Lattice constant a: calculated and measured

### Ba2TcO4 (I4/mmm)
| source | value | notes |
|---|---|---|
| r²SCAN | 3.949 Å | calculated |
| measured | 4.011 Å | X-ray powder diffraction |

### Cs2SnCl2I2 (I4/mmm)
| source | value | notes |
|---|---|---|
| HSE06 | 5.64 Å | calculated |
| r²SCAN | 5.61 Å | calculated |
| measured | 5.59 Å | single crystal, 293 K, single-crystal X-ray diffraction |

### LuCu5 (F-43m)
| source | value | notes |
|---|---|---|
| PBE | 6.996 Å | calculated |
| r²SCAN | 6.905 Å | calculated |
| PBEsol | 6.892 Å | calculated |
| measured | 6.97 Å | powder |

### MgCuSn (F-43m)
| source | value | notes |
|---|---|---|
| PBEsol | 6.156 Å | calculated |
| PBE | 6.248 Å | calculated |
| r²SCAN | 6.176 Å | calculated |
| measured | 6.262 Å | MgAgAs type |

### PmPo (Fm-3m)
| source | value | notes |
|---|---|---|
| PBEsol | 6.376 Å | calculated |
| measured | 6.36 Å | diffraction |

### Zr5Al4 (P63/mcm)
| source | value | notes |
|---|---|---|
| r²SCAN | 8.436 Å | calculated |
| measured | 8.431 Å | hexagonal Ti5Ga4-type, 300 K, powder XRD |
| measured | 8.447 Å | - |

### Cu2WSe4 (P-42m)
| source | value | notes |
|---|---|---|
| r²SCAN+rVV10 | 5.522 Å | calculated |
| measured | 5.531 Å | powder XRD |

### RbIO3 (R3m)
| source | value | notes |
|---|---|---|
| r²SCAN | 6.391 Å | calculated |
| PBE | 6.473 Å | calculated |
| HSE06 | 6.435 Å | calculated |
| measured | 6.413 Å | - |
| measured | 4.52 Å | perovskite, pseudocubic one-formula cell |